Simulation summary

Crystal & Symmetry & Case & Theory & Remark & Result & measured \\
\hline
wolframite-type GaTaO₄ & P2/c & +1% uniaxial deformation along [100] & r2SCAN meta-GGA & - & calculated E_g (direct) 4.289 eV & - \\
GaAl4P2As3 & R3m & - & GGA-PBEsol & - & volume 21.8 A^3/atom & - \\
Sr₂TeBr₂ & R-3m & - & MACE-MPA-0+D3(BJ) (machine-learned potential) & - & softest optical mode frequency at q = 0 (negative if unstable) 54.06 1/cm & - \\
Cs₃La₃S₃Te₂Se & Cm & - & SevenNet-0 (machine-learned potential) & - & shear modulus (VRH average) 12.03 GPa; E_Hill 30.92 GPa; Poisson's ratio from the Hill-averaged bulk and shear moduli 0.285; polycrystalline longitudinal sound velocity 2.950 km s⁻¹; isotropic aggregate V_S 1.616 km s⁻¹; Debye temperature from elastic constants 160.4 K & - \\
Na3AgCl3Br & Pm-3m & - & r²SCAN0 & - & calculated band-gap energy 4.49 eV & - \\
Ba₂N₂H & C2/c & -2% biaxial strain parallel to (001) & r2SCAN meta-GGA & - & distance from nitrogen to the furthest atom in its first coordination sphere 1.278 angstrom; out-of-plane strain normal to (001) 1.333 % & - \\
Ta₄W₂Mo₃ & P-3m1 & - & HSE03 & - & density of states N(E) averaged over approximately E_F ± 0.2 eV 0.573 states/eV per atom & - \\
NaAg4I5 & I4/mmm & - & HSE06 hybrid DFT & - & calculated band-gap energy 2.05 eV & - \\
Na₂RhO₂F & P-3m1 & - & r²SCAN+D3(BJ) & without LO-TO splitting & highest-frequency Γ mode without LO–TO splitting 535 1/cm & - \\
wurtzite GaN & P63mc & -1% biaxial strain in the (10-10) plane & GGA-PBEsol & - & energy relative to the unstrained structure 3.178 meV per atom; mean in-plane stress (negative in compression) -3.935 GPa & - \\
LaInO₃ & P6₃/mmc & -3% uniaxial deformation along [11-20] & GGA-PBEsol & - & softest optical mode frequency at q = 0 (negative if unstable) 66.12 1/cm; mean electronic dielectric constant ε_∞ 4.604; isotropically averaged refractive index n(λ → ∞) 2.146 & - \\
BaTaRuAs₂ & I-4m2 & - & SCAN & doubtful: it includes the strain energy of another functional's geometry & formation energy -0.74 eV per atom & - \\
HgSiF₆ & R-3 & - & DFT-LDA & - & calculated E_g (direct) 3.275 eV & - \\
TaOsRh₂ & P4/mmm & - & r2SCAN meta-GGA & - & density of states N(E) averaged over approximately E_F ± 0.2 eV 0.690 states/eV per atom; average band velocity magnitude at E_F 5.031 10⁵ m/s & - \\
W₃Cr & Pm-3n & - & PET-OMAD-S (machine-learned potential) & - & volume 14.9 A^3/atom & - \\
Ba₂Sb & I4/mmm & - & rev-vdW-DF2 & - & volume 44.0 A^3/atom & - \\
ordered In₀.₈Al₀.₂N & I-4m2 & - & evGW@r²SCAN & - & calculated band-gap energy 0.71 eV & - \\
InAlPAs & R3m & - & GLLB-SC & - & calculated E_g (direct) 2.242 eV & - \\
Hf₂NbAg & P4/mmm & - & HSE06 hybrid DFT & - & volume 20.1 A^3/atom & - \\
LaNiGe₂Sn & I4mm & - & PET-OMat-S (machine-learned potential) & - & bulk modulus 79 GPa & - \\
beta-MoSi₂ & - & - & DFT-LDA & - & volume 13.0 A^3/atom & MoSi2 (I4/mmm): volume 13.42 Å³/atom (diffraction) \\
Cu₂HgSiS₄ & Pc & +3% shear, axes [001] and [010] & CHGNet 0.3.0 (machine-learned potential) & without LO-TO splitting & highest-frequency Γ mode without LO–TO splitting 382 1/cm & - \\
cubic MgO₂ & - & - & PET-OMat-S (machine-learned potential) & - & volume 9.8 A^3/atom & - \\
Mg₂Sc₆C & Fm-3m & keeping the Mg₂Sc₆O lattice & GGA-PBEsol & doubtful & EPC constant λ 0.559; electron mean free path λ (300 K) 4.064 nm & - \\
GaBiCl₆ & P312 & - & rVV10 & - & softest optical mode frequency at q = 0 (negative if unstable) 16.97 1/cm & - \\
HgTe & F-43m & +1.2% biaxial strain parallel to (001) & GGA-PBEsol & - & energy relative to the unstrained structure 1.055 meV per atom; mean in-plane stress (negative in compression) 0.429 GPa & - \\
C₂H₃HgClN & P2₁/m & - & rVV10 & - & density of states N(E) averaged over approximately E_F ± 0.4 eV 0.109 states/eV per atom & - \\
Ta₂V₃C₂N₃ & P3m1 & - & GGA-PBEsol & - & volume 9.6 A^3/atom & - \\
Ti4IrPt3Ge4 & P-43m & - & PET-OMAD-S (machine-learned potential) & - & formation energy -0.86 eV per atom & - \\
BaPbS₂ & Pm & - & GGA-PBEsol & - & volume 29.5 A^3/atom & - \\
Pt₃Ni₂Au & P4/mmm & at p = 7.5 GPa & PBEsol+SOC & - & density of states N(E) averaged over approximately E_F ± 0.2 eV 1.317 states/eV per atom; largest on-site spin moment 0.529 μB; largest magnitude of the atomic orbital moment μ_L 0.065 μB & - \\
VCrB₄ & Pmmm & - & TM & doubtful & energy of mixing ΔE_mix (reference states: VB₂ and CrB₂, both in space group P6/mmm) -4.841 meV per atom & - \\